{"compound": "GaVO2(OH)2", "space_group": "C2/m", "method": "r2SCAN+rVV10", "bulk modulus B_0 [GPa]": 125}
{"compound": "SiB4O8", "space_group": "C2, monoclinic", "method": "r2SCAN", "volume [Å³ per atom]": 9.1}
{"compound": "ZnBeTe2", "space_group": "I-42d, tetragonal", "method": "G₀W₀@r2SCAN", "offset of the lowest direct bandgap above the fundamental bandgap in one-shot GW before excitonic corrections [eV]": 0.04}
{"compound": "CsAgCdTe2(001) surface", "space_group": "Pnma, orthorhombic", "method": "r2SCAN+rVV10", "surface energy σ [J/m²]": 0.36}
{"compound": "nitrogen trifluoride (NF3)", "space_group": "P6_3mc, hexagonal", "system": "(10-10) facet", "method": "r2SCAN+rVV10", "surface energy σ [J/m²]": 0.08}
{"compound": "TaReB", "space_group": "Ima2, orthorhombic", "method": "r2SCAN", "magnetic moment per atom [Bohr magnetons per atom]": 0.00}
{"compound": "CsRb2VTe4", "space_group": "P2_12_12_1, orthorhombic", "method": "r2SCAN+rVV10", "ρ_calc [g/cm³]": 4.34, "ΔE vs. competing phases [meV per atom]": 12, "atomization energy per atom [eV atom⁻¹]": 3.12}
{"compound": "Pb7Bi4Te11Se2", "space_group": "P-1, triclinic", "method": "r2SCAN+rVV10", "bulk modulus B_0 [GPa]": 32}
{"compound": "La6NiIn2", "space_group": "Fm-3m, cubic", "method": "r2SCAN", "magnetic moment per atom [Bohr magnetons per atom]": 0.00}
{"compound": "In2Ta4O11", "space_group": "R-3c, rhombohedral", "method": "r2SCAN with the gap of HSE06, with independent particles", "extinction coefficient k of the film at 532 nm": 0.05, "film RI at 532 nm": 2.99}
{"compound": "orthorhombic β-lithium aluminum oxide", "method": "DD-RSH-CAM", "calculated difference between the lowest direct and fundamental band gaps (E_dir − E_g) in DD-RSH-CAM [eV]": 0.22}
{"compound": "Cs2NiTe2", "space_group": "Pnnm", "method": "HSE06", "calculated E_g^dir [eV]": 2.17}
{"compound": "ZrNb2C3", "space_group": "I4/mmm", "method": "r2SCAN", "electrical resistivity due to phonon scattering at 300 K in the direction of highest conductivity, calculated with r²SCAN [μΩ·cm]": 23.25, "r2SCAN electrical resistivity anisotropy ratio (max/min)": 1.61, "ρ_ph(77 K) from Ziman's formula with r2SCAN [μΩ·cm]": 4.31, "phonon-limited temperature coefficient of resistivity α (r2SCAN, 300 K) [% per K]": 0.401, "r2SCAN Drude scattering time τ at 300 K [fs]": 4.0, "Drude plasma frequency calculated with r2SCAN [eV]": 6.25}
{"compound": "palladium dioxide (PdO2)", "space_group": "Fd-3m, cubic", "system": "temperature: 300, carriers: electrons, doping: 19", "method": "r2SCAN", "best-to-worst-axis S²σ ratio at 300 K from AMSET, at the electron concentration that maximizes the best-axis S²σ": 1.0, "maximum n-type thermoelectric figure of merit at 300 K for an assumed κ_L": 0.95, "electron DP constant [eV]": 2.6, "ε_∞ used in AMSET": 7.9, "ε_static as supplied to AMSET": 11.4, "effective polar-mode energy E_po [meV]": 72}
{"compound": "Cs2AuPO4", "space_group": "Cc, monoclinic", "method": "r2SCAN", "ρ_calc [g/cm³]": 5.01, "atomization energy per atom [eV atom⁻¹]": 4.37}
{"compound": "stannite Ag2ZnSiSe4", "space_group": "I-42m", "method": "HSEsol", "magnetic moment per atom [Bohr magnetons per atom]": 0.00}
{"compound": "ZrGeSb", "space_group": "P4/nmm, tetragonal", "method": "vdW-DF-cx", "magnetic moment per atom [Bohr magnetons per atom]": 0.00}
{"compound": "Cu2PaTe3", "space_group": "Cmcm, orthorhombic", "method": "vdW-DF-cx", "volume [Å³ per atom]": 24.6}
{"compound": "CdTe", "space_group": "P6422", "method": "perturbation theory (r2SCAN)", "ε_∞ used in AMSET": 9.9}
{"compound": "CaFeO3", "space_group": "Pnma", "method": "r2SCAN+U", "formation energy [eV atom⁻¹]": -2.23}
{"compound": "Zn2I5Cl", "space_group": "C2/c", "system": "(11-1) surface", "method": "r2SCAN", "remark": "perhaps lowered by a distortion", "surface energy σ [J/m²]": 0.10}
{"compound": "NiAlSi", "space_group": "Cmce, orthorhombic", "method": "r2SCAN", "volume [Å³ per atom]": 13.4}
{"compound": "RbHgAlSe3", "space_group": "P2_1/c, monoclinic", "method": "r2SCAN", "volume [Å³ per atom]": 33.4}
{"compound": "antimony phosphide (SbP)", "space_group": "Pnma, orthorhombic", "method": "r2SCAN+rVV10", "magnetic moment per atom [Bohr magnetons per atom]": 0.00}
{"compound": "Nb7N8", "space_group": "Fm-3m, cubic", "method": "r2SCAN", "rigidity modulus [GPa]": 140, "tensile modulus [GPa]": 362}
{"compound": "Zr6RuOs2(116) surface", "space_group": "I4/mcm, tetragonal", "method": "r2SCAN", "electron work function [eV]": 3.89}
{"compound": "mercury indium selenide (HgIn2Se4)", "space_group": "I-4, tetragonal", "method": "r2SCAN+rVV10", "volume [Å³ per atom]": 28.6, "measured": "volume = 28.00 Å³/atom (diffraction)"}
{"compound": "HfTi3N5", "space_group": "Cmcm", "method": "PBEsol", "formation energy [eV atom⁻¹]": -1.72}
{"compound": "Sc6SeS5", "space_group": "P-3m1, trigonal", "method": "r2SCAN with the coupling to phonons", "electronic specific heat coefficient γ calculated with r2SCAN [mJ/(mol K²)]": 20.74}
{"compound": "Ca4ZrTiNb2O12", "space_group": "P-1, triclinic", "method": "r2SCAN", "bulk modulus B_0 [GPa]": 171}
{"compound": "Li2BiSbSe4", "space_group": "R-3m, rhombohedral", "method": "r2SCAN+rVV10", "ρ_calc [g/cm³]": 5.86, "ΔE vs. competing phases [meV per atom]": 6, "atomization energy per atom [eV atom⁻¹]": 3.18}
{"compound": "cooperite (platinum(II) sulfide)", "method": "a thermal average over PBEsol's bands (fitted to HSE06's, with spin-orbit coupling)", "conduction-band conductivity mass m*_σ based on HSE06 band energies [m0]": 0.363, "HSE06 hole conductivity mass m*_cond [m0]": 0.616}